{"formula": "cubic perovskite strontium metasilicate", "lab value": "SrSiO3 (monoclinic): refractive index 1.637 (at 589 nm, larger of two listed indices)", "xc": "HSE06", "clamped-ion dielectric permittivity ε(∞)": 3.60, "RI": 1.90, "double refraction": 0.000, "R (below Eg)": 0.096, "electronic part of the polarisability (αel) [Å³ per formula unit]": 5.42}
{"formula": "RhAsO4", "sg": "I41md", "xc": "HSE06 + SOC", "intrinsic Seebeck coefficient along the a axis at 900 K [μV/K]": -739, "undoped c-axis Seebeck coefficient at 900 K [μV/K]": -593}
{"formula": "trigonal Mg4Nb2O9", "sg": "P-3c1", "case": "Nb(3d) photoemission peak, reference: niobium, in space group 229", "xc": "r²SCAN", "EB measured from E_VBM [eV]": 204.70, "core-level shift (CLS) [eV]": 2.40, "initial-state contribution to the core-level shift [eV]": 0.31, "final-state screening contribution to the chemical shift [eV]": 2.09}
{"formula": "tetragonal SrMgIn3", "sg": "I-4m2", "xc": "r²SCAN", "√⟨u²⟩ per Cartesian component for Sr at 0 K [Å]": 0.050, "√⟨u²⟩ per Cartesian component for Mg at 0 K [Å]": 0.065, "√⟨u²⟩ per Cartesian component for In at 0 K [Å]": 0.044}
{"formula": "C16 Zr2Ni", "sg": "I4/mcm", "xc": "r²SCAN", "critical temperature for superconductivity with Coulomb parameter μ* = 0.10 [K]": 5.8, "critical temperature for superconductivity with Coulomb parameter μ* = 0.16 [K]": 3.2}
{"formula": "half-Heusler TiPtGe", "sg": "F-43m", "xc": "r2SCAN + SOC", "remark": "The undoped crystal's own electrons and holes change the coefficient by 10 μV/K or more up to 10¹⁹ per cm³ at 900 K, and the second set's often at heavier doping and lower temperature too. Those values hang on the gap, and on giving electrons and holes the same relaxation time", "number density of carriers of each sign without doping at 600 K [per cm³]": 1.8e+16, "number density of carriers of each sign without doping at 900 K [per cm³]": 9.5e+17}
{"formula": "hexagonal WRu3", "sg": "P6_3/mmc", "xc": "PBEsol + SOC", "a-axis resistivity at room temperature [micro-ohm cm]": 34, "c-axis resistivity at room temperature [micro-ohm cm]": 17}
{"formula": "rhombohedral RbTbS2", "sg": "R-3m", "case": "mobile holes (h⁺)", "xc": "HSE06", "thermoelectric power at 900 K and a carrier density of 1e+18 cm⁻³ [μV/K]": 719, "thermoelectric power at 900 K and a carrier density of 1e+19 cm⁻³ [μV/K]": 521, "thermoelectric power at 900 K and a carrier density of 1e+20 cm⁻³ [μV/K]": 325, "thermoelectric power at 900 K and a carrier density of 1e+21 cm⁻³ [μV/K]": 155}
{"formula": "α-calcium nitride", "xc": "r²SCAN", "clamped-ion dielectric permittivity ε(∞)": 5.37, "ionic dielectric constant ε_ion": 6.95, "RI": 2.32, "double refraction": 0.000, "R (below Eg)": 0.158, "electronic part of the polarisability (αel) [Å³ per formula unit]": 13.1}
{"formula": "KAuO2", "sg": "Pmmm", "case": "at 600 K", "xc": "r²SCAN", "percentage ratio of third-order to harmonic forces under classical thermal sampling": 22, "percentage of the inverse lifetime of heat-carrying phonons due to four-phonon collisions": 27, "percentage contribution of tunneling to thermal conductivity": 4}
{"formula": "trigonal BiIr2O6", "sg": "P-31m", "xc": "r²SCAN", "magnetic moment per atom [μB/atom]": 0.00}
{"formula": "perovskite potassium magnesium fluoride", "sg": "Pm-3m", "lab value": "highest zone-centre phonon 456.7 cm⁻¹ (single crystal, infrared reflectivity at room temperature)", "xc": "r²SCAN", "remark": "without LO-TO splitting", "highest phonon wavenumber at q = 0 (without LO–TO splitting) [cm-1]": 474}
{"formula": "LuAP perovskite", "case": "mobile holes (h⁺)", "xc": "r2SCAN + SOC", "remark": "The holes are so heavy that they may hop rather than move in bands, which the calculation assumes", "thermoelectric power at 600 K and a carrier density of 1e+18 cm⁻³ [μV/K]": 863, "thermoelectric power at 600 K and a carrier density of 1e+19 cm⁻³ [μV/K]": 665, "thermoelectric power at 600 K and a carrier density of 1e+20 cm⁻³ [μV/K]": 467, "thermoelectric power at 600 K and a carrier density of 1e+21 cm⁻³ [μV/K]": 271}
{"formula": "cubic ZnSc2S4", "sg": "Fd-3m", "xc": "HSE06 + SOC", "undoped Seebeck coefficient at 900 K [μV/K]": -351}
{"formula": "monoclinic Ge2P2S6", "sg": "P2_1/c", "case": "300 K", "xc": "r²SCAN", "median velocity of phonons carrying heat along the worst-conducting direction [km s⁻¹]": 1.5, "median lifetime of heat-carrying phonons along the direction of lowest thermal conductivity [ps]": 15}
{"formula": "monoclinic Ag2HgSiTeSe3", "sg": "Cm", "xc": "r2SCAN + SOC", "remark": "The undoped crystal's own electrons and holes change the coefficient by 10 μV/K or more up to 10¹⁹ per cm³ at 600 K and up to 10²⁰ at 900 K, and the second set's often at heavier doping and lower temperature too. Those values, of which some even have their sign reversed, hang on the gap, and on giving electrons and holes the same relaxation time. r2SCAN usually makes a gap too narrow. HSE06 gives these bands a gap of 0.81 eV", "undoped electrical conductivity normalised by relaxation time τ (third principal axis, 300 K) [×10¹⁸ per Ω m s]": 0.0029, "undoped electrical conductivity normalised by relaxation time τ (third principal axis, 600 K) [×10¹⁸ per Ω m s]": 0.18, "undoped electrical conductivity normalised by relaxation time τ (third principal axis, 900 K) [×10¹⁸ per Ω m s]": 0.78}